compound & symmetry & system & method & remark & result & lab value \\
\hline
Sc2Pt3Si2 & Pbam & (010) surface, 8.7 Å film & DFT (PBEsol) & - & E$_{vac}$ − E$_{F}$ 3.80 eV & - \\
In & P6$_{3}$/mmc, hexagonal & (0001) facet, 13.8 Å film & DFT (PBE) & - & mean nearest-neighbour (NN) spacing 3.363 Å; slab thickness d between the centres of the outermost atoms 10.99 Å; shortest nearest-neighbor distance 3.349 Å & - \\
SiO2 & Pna21 & (010) surface, 14.2 Å film & PET-OMat-S+D3(BJ) (machine-learned potential) & - & surface energy 2.07 J m⁻² & SiO2 (phase not stated): mean surface energy = 0.307 J/m² (silica) \\
FeS & P4/nmm, tetragonal & isolated sheet, 3 layers & PBE+D3(BJ) & doubtful & near-Fermi-level density of states (DOS, window half-width ≈ 0.2 eV) 0.530 states/eV per atom & - \\
ordered RuGe$_{0.5}$Si$_{0.5}$ & P4/mmm, tetragonal & (110) facet, 6.3 Å film & rVV10 & - & near-Fermi-level density of states (DOS, window half-width ≈ 0.2 eV) 0.589 states/eV per atom & - \\
orthorhombic SnSe & Pnma, orthorhombic & isolated sheet, 1 layer & DFT-LDA & - & EA 3.65 eV & SnSe (orthorhombic (GeS-type, Pnma)): electron affinity = 4.03 eV ((100) face, photoemission plus optical absorption) \\
3R-NbS$_{2}$ & - & isolated sheet, 1 layer & DFT-LDA & - & near-Fermi-level density of states (DOS, window half-width ≈ 0.2 eV) 0.853 states/eV per atom & - \\
ordered Si$_{1.5}$Ge$_{1.5}$N$_{4}$ & Pm, monoclinic & - & SevenNet-l3i5 (machine-learned potential) & - & cell volume per atom 11.6 Å³/atom & - \\
fluorite CdF2 & Fm-3m & (111) surface, 15.8 Å film & DFT (PBE) & - & surface energy 0.32 J m⁻² & - \\
InTaS$_{2}$Se$_{2}$ & P2$_{1}$/c, monoclinic & (001) facet, 9.5 Å film & DFT (r2SCAN) & doubtful: it includes the strain energy of another functional's geometry & surface energy 0.11 J m⁻² & - \\
ordered InP$_{0.5}$Sb$_{0.5}$ & R3m, rhombohedral & (11$\bar{2}$0) facet, 8.8 Å film & SevenNet-0 (machine-learned potential) & - & surface energy 0.32 J m⁻² & - \\
rock-salt ThN & Fm$\bar{3}$m, cubic & (001) facet, 12.8 Å film & r²SCAN+rVV10 & doubtful: it includes the strain energy of another functional's geometry & surface energy 1.53 J m⁻² & - \\